Calculated properties

When Sr3Hg2Mg2P4 [P-3m1, trigonal] is calculated with r2SCAN+SOC, the DOS within ~0.4 eV of EF is 0.322 states/eV per atom. We ran HSE06 on NiAu8 [I4/mmm] and found that its DOS within ~0.2 eV of EF is 0.274 states/eV per atom. We ran r2SCAN+D3(BJ) on tetradymite-type Sb2SeTe2 (P = 4 GPa) (remark: without LO-TO splitting) and found that its highest-frequency Γ mode without LO–TO splitting is 193 cm-1. When Sb2SeTe2 (rhombohedral tetradymite-type, R-3m) at ambient pressure is measured, the highest zone-centre phonon is 168 cm⁻¹ (300 K, polarised micro-Raman). We ran LDA on Cd5OSe4 [I-4m2, tetragonal] and found that its bulk modulus B0 is 69 GPa. When ZrNbSiC [P-6m2, hexagonal] is calculated with PBEsol, the volume is 14.6 Å³/atom. When KCuTe [Cmcm, orthorhombic] is calculated with SevenNet-l3i5 (machine-learned potential) (remark: doubtful: it relaxed to a cell whose proportions differ from the given one's by over 8%), the heat of formation is -0.52 eV/atom. We ran PBEsol on Na3ReO4 [I-42m, tetragonal] and found that its total (electronic + ionic) dielectric constant is 9.0. When HfZrPtTe4S2 [Cm, monoclinic] is calculated with rVV10, the volume is 28.1 Å³/atom. We ran HSE06 on MgZn3S3Te [P3m1] (on the lattice of CdZn3S3Te) and found that its theoretical minimum direct band gap is 0.965 eV. We ran HSE06 on BaAgSn [C2, monoclinic] and found that its DOS within ~0.4 eV of EF is 0.271 states/eV per atom. When SnGe4C [I-4m2, tetragonal] is calculated with PBEsol, the lowest zone-center optical phonon frequency (negative if imaginary) is 46.08 cm-1. When FeSi-type PtAl is calculated with PBEsol, the electron-phonon resistivity at 300 K is 23.8 uOhm cm. As measured, PtAl (P213) has a resistivity of 51 μΩ cm (cubic chiral B20 (FeSi type), single crystal, 300 K, electrical transport). When Cd4MnSe2Te3 [Imm2, orthorhombic] is calculated with HISS (remark: not the ground state), the theoretical VBM–CBM gap is 1.64 eV. When NiCuSb2 [P-3m1, trigonal] ((11-20)-plane biaxial strain: -2%) is calculated with PBEsol, the lowest zone-center optical phonon frequency (negative if imaginary) is 114.9 cm-1. When ilmenite-type ZnSiO3 [R-3] (at 5 GPa) is calculated with r2SCAN, the cell parameter a is 4.720 Å, the lattice constant c is 13.63 Å, the volumetric mass density is 5.360 g/cm3, the mean distance to the closest neighbouring atom is 1.800 Å, the shortest Si nearest-neighbour distance is 1.760 Å and the longest Si–X distance (X = first-shell neighbor) is 1.805 Å. Experimentally, ZnSiO3 (ilmenite, R-3) at ambient pressure has a = 4.746, c = 13.757 Å and a density of 5.253 g/cm³ (X-ray density, powder X-ray diffraction). We ran MACE-MPA-0 (machine-learned potential) on LaAgOSe [P4/nmm, tetragonal] (uniaxially strained by +2% along [001]) and found that its strain-induced change in total energy is 1.423 meV per atom and its uniaxial stress (+ tensile, − compressive) is 1.144 GPa.